Calculated properties

PBEsol predicts that trigonal RbKHgSb in P3̄m1 has a volume of 37.0 Å^3/atom.

mBEEF gives Ti2Ag in I4/mmm a volume of 16.9 Å^3/atom.

rev-vdW-DF2 predicts that trigonal HfZrS₃Te in P3m1 has a volume of 24.0 Å^3/atom.

r2SCAN gives tetragonal CsKVF₂Br₄ in I4̄m2 a volume of 30.6 Å^3/atom.

PBEsol gives cubic ZrRuCoGe in F4̄3m a volume of 14.3 Å^3/atom.

r2SCAN gives monoclinic Sr₃MoS₆ in C2/m a volume of 25.6 Å^3/atom.

TM gives orthorhombic SiAs (silicon arsenide) in Pnnm (at 8 GPa) a volume of 17.8 Å^3/atom.

r2SCAN predicts that triclinic Ag₇Al in P1̄ has a volume of 17.0 Å^3/atom.

HISS predicts that monoclinic Ca₄Ni₄Al in C2/m has a volume of 20.6 Å^3/atom.

PET-OMat-S (machine-learned potential) predicts that rhombohedral UMo₆S₈ in R3̄ (+1% biaxial strain in the (10-10) plane) has a volume of 18.2 Å^3/atom.

PBEsol gives tetragonal Au₃In in I4/mmm a volume of 17.9 Å^3/atom. As measured, Au3In (Pmmn) has a volume of 17.98 Å³/atom (diffraction).

MACE-MPA-0 (machine-learned potential) gives orthorhombic Ti₅SnGa₂O₂ in Amm2 a volume of 14.7 Å^3/atom.

HSE06 gives trigonal Sb₂B₂P₃As in P3m1 a volume of 18.1 Å^3/atom.

PET-OMat-S (machine-learned potential) gives rhombohedral Zr₂WTi₂C₅ in R3m (-1% uniaxial strain along [0001]) a volume of 11.3 Å^3/atom.

PBEsol gives CrB-type tantalum monoboride a volume of 11.1 Å^3/atom. Experimentally, it has a volume of 11.21 Å³/atom (diffraction).

r2SCAN predicts that tetragonal Al₇PSb₆ in I4̄m2 has a volume of 28.1 Å^3/atom.